monoclinic MgMn₆O₁₂ (space group Cc) | r2SCAN | cell volume per atom: 10.2 Å³/atom
orthorhombic CdCsLaTe₃ (space group Cmcm), (0 1 0) face | r2SCAN+rVV10 | valence band maximum below the vacuum level: 3.35 eV
tetragonal calcium chromate (space group I4₁/amd) | G0W0@r2SCAN | computed direct bandgap Eg,dir (G0W0 with SOC): 4.94 eV | computed energy of the minimum direct gap above Eg in G₀W₀ with SO coupling: 0.00 eV
monoclinic LiO₂Y | r2SCAN0 | cell volume per atom: 12.8 Å³/atom; vs experiment: volume = 12.87 Å³/atom (diffraction)
NdRhGe3 (space group I4mm) | isotropic Eliashberg theory in r2SCAN | Tc (isotropic Migdal–Eliashberg): 0.4 K
SmAgAs2 (space group Pnma) | linear response in r2SCAN | EPC constant λ (r2SCAN, SOC-corrected where applicable): 0.22
monoclinic LaO₄Y (space group Cm) | r2SCAN0 (remark: without LO-TO splitting) | highest-frequency Γ mode without LO–TO splitting: 961 cm⁻¹
spinel zinc indate | AMSET (on r2SCAN's bands) | electron mobility (μe) in the PD: 345.4 cm²/Vs | hole drift mobility in the photodiode: 9.6 cm²/Vs
hexagonal Ga₂InNi₃ (space group P6/mmm) | r2SCAN | cell volume per atom: 14.8 Å³/atom
tetragonal As₄AuSn₅ (space group I4/mmm), (1 1 2) face | r2SCAN | work function Φ: 4.60 eV
orthorhombic Cu₄Ga₄La₃ (space group Immm) | r2SCAN | line resistivity at 8 nm linewidth and 300 K (square cross-section, r2SCAN with any spin-orbit coupling correction): 76.0 μΩ cm | r2SCAN Drude scattering time τ of electrons at 300 K, including any SOC correction: 4.3 fs | phonon-limited resistivity at 77 K from the Ziman formula (r2SCAN, including any spin-orbit correction): 17.57 μΩ cm | ωp (r2SCAN + SOC correction, if any): 3.72 eV | relative increase in electron-phonon resistivity with temperature at 300 K in r²SCAN (spin-orbit correction included, if any): 0.343 % per K | maximum-to-minimum directional resistivity ratio: 2.04
monoclinic BaMo₂O₁₂P₃ (space group Cc) | r2SCAN+U | density: 4.00 g/cc